Calculated properties

TiGePTe₂, 2D sheet, strained +2% along both in-plane axes / r2SCAN meta-GGA / DOS near EF (about ±0.2 eV): 0.366 states/eV per atom
WC-type MoN (P6̄m2) / PBE+D3(BJ) / DOS near EF (about ±0.2 eV): 0.541 states/eV per atom / E − E(NiAs-type): 92.51 meV per atom
NiPt₂TiSi₄ (Pm) / DFT (PBEsol) / DOS near EF (about ±0.2 eV): 0.587 states/eV per atom
Ag₂SrAs₂ (P4/nmm) / DFT (PBE) / DOS near EF (about ±0.2 eV): 0.298 states/eV per atom
AlTaAs (C2), fixed TaGaAs cell / DFT (PBEsol) / DOS near EF (about ±0.2 eV): 0.471 states/eV per atom
hcp Ir (P6₃/mmc), -2% (0001) biaxial strain / DFT-LDA / DOS near EF (about ±0.2 eV): 1.044 states/eV per atom / energy relative to the unstrained structure: 26.40 meV per atom / mean in-plane stress (negative in compression): -15.76 GPa
AlGa₂AuP₄ (Pm) / DFT-LDA / DOS near EF (about ±0.2 eV): 0.313 states/eV per atom
In₃NAs₂ (P3m1) / optB86b-vdW / DOS near EF (about ±0.2 eV): 0.128 states/eV per atom
Cu₄Au (R3̄m) / SCAN / DOS near EF (about ±0.2 eV): 0.294 states/eV per atom
ZrSb₂ (Fddd) / DFT (PBE) / DOS near EF (about ±0.2 eV): 0.670 states/eV per atom
FeZr₆TeS (P6̄) / DFT-LDA / DOS near EF (about ±0.2 eV): 0.881 states/eV per atom
InAuTeSe (R3m) / r2SCAN meta-GGA / DOS near EF (about ±0.2 eV): 0.527 states/eV per atom / avg. Fermi velocity vF: 6.208 10⁵ m/s
PdPtSn8 (C222), +3% uniaxial strain along [100] / DFT (PBE) (remark: doubtful) / DOS near EF (about ±0.2 eV): 0.435 states/eV per atom / energy relative to the unstrained structure: 5.447 meV per atom
MoHfSe₄ (Cmmm) / r2SCAN meta-GGA / DOS near EF (about ±0.2 eV): 0.748 states/eV per atom
PbSnSi₂Ge₄ (Fmm2) / RPBE / DOS near EF (about ±0.2 eV): 0.035 states/eV per atom
TiHfSe₄ (Cmmm), under uniaxial strain of +3% in the [100] direction / DFT-LDA / DOS near EF (about ±0.2 eV): 0.155 states/eV per atom / energy relative to the unstrained structure: 9.879 meV per atom / uniaxial stress (tension positive): 4.492 GPa
Al₂IrNiRu (I4mm) / DFT (PBE) / DOS near EF (about ±0.2 eV): 0.981 states/eV per atom
Cu₂WTiS₄ (P3m1), at 1 GPa / DFT (PBEsol) / DOS near EF (about ±0.2 eV): 0.526 states/eV per atom
NbTaCN (Cm), uniaxially strained by +2.4% along [100], zero transverse strain / DFT (PBE) / DOS near EF (about ±0.2 eV): 0.548 states/eV per atom / avg. Fermi velocity vF: 3.228 10⁵ m/s / energy relative to the unstrained structure: 10.55 meV per atom / uniaxial stress (tension positive): 12.36 GPa
Se (Pbam) / r2SCAN+rVV10 (remark: doubtful: it relaxed to a cell whose proportions differ from the given one's by over 8%) / DOS near EF (about ±0.2 eV): 0.519 states/eV per atom / avg. Fermi velocity vF: 8.429 10⁵ m/s / energy per atom referenced to the C2/m structure: -16.70 meV per atom
Ga2STe2, sheet / DFT (PBE) / DOS near EF (about ±0.2 eV): 0.350 states/eV per atom
NbFeSe₄ (P6̄m2) / r2SCAN meta-GGA / DOS near EF (about ±0.2 eV): 0.591 states/eV per atom / spin polarization around the Fermi energy: 8.92 % / maximum site-projected spin moment: 2.476 μB
As3Se2S (P-3m1), at 20 GPa / r2SCAN meta-GGA / DOS near EF (about ±0.2 eV): 0.400 states/eV per atom
TaTiSiGe (Pmm2), under uniaxial strain of +1% in the [010] direction / DFT-LDA / DOS near EF (about ±0.2 eV): 0.542 states/eV per atom
PbAuNi₂ (Fm3̄m) / DFT (PBEsol) / DOS near EF (about ±0.2 eV): 0.611 states/eV per atom / avg. Fermi velocity vF: 5.784 10⁵ m/s
GePbCSn (R3m) / DFT-LDA / DOS near EF (about ±0.2 eV): 0.212 states/eV per atom / avg. Fermi velocity vF: 4.997 10⁵ m/s
Au₃Na₄ (Cmmm), +0.5% (001) biaxial strain / DFT (PBEsol) / DOS near EF (about ±0.2 eV): 0.261 states/eV per atom / energy relative to the unstrained structure: 0.256 meV per atom / mean in-plane stress (negative in compression): 0.456 GPa
TiSnTe4 (P2/m), -2% uniaxial strain along [010] / vdW-DF-cx / DOS near EF (about ±0.2 eV): 0.552 states/eV per atom
NiPtGe₂ (P2₁/m) / r2SCAN+rVV10 / DOS near EF (about ±0.2 eV): 0.345 states/eV per atom
Li (Im3̄m) / DFT (PBEsol) / DOS near EF (about ±0.2 eV): 0.482 states/eV per atom / avg. Fermi velocity vF: 8.329 10⁵ m/s / GH: 4.18 GPa / Hill Young's modulus EH: 11.36 GPa / single-crystal elastic constant C11: 14.49 GPa / single-crystal elastic constant C12: 13.05 GPa [experiment: shear modulus 4 GPa (298 K, Hill average of elastic constants measured by nanoindentation), Young's modulus 11.5 GPa (bcc), C11 13.42 GPa (bcc, single crystal, 298 K), C12 11.44 GPa (bcc, single crystal, 298 K)]
LaFeO3 (R-3c) / DFT (PBEsol) / DOS near EF (about ±0.2 eV): 0.543 states/eV per atom / spin polarization around the Fermi energy: -63.31 % / maximum site-projected spin moment: 2.595 μB [experiment: LaFeO3 (Pnma): ordered moment 4.65 μB (for Fe, 43 K, neutron powder diffraction)]
RuCoSi4 (R-3m) / revTPSS / DOS near EF (about ±0.2 eV): 0.360 states/eV per atom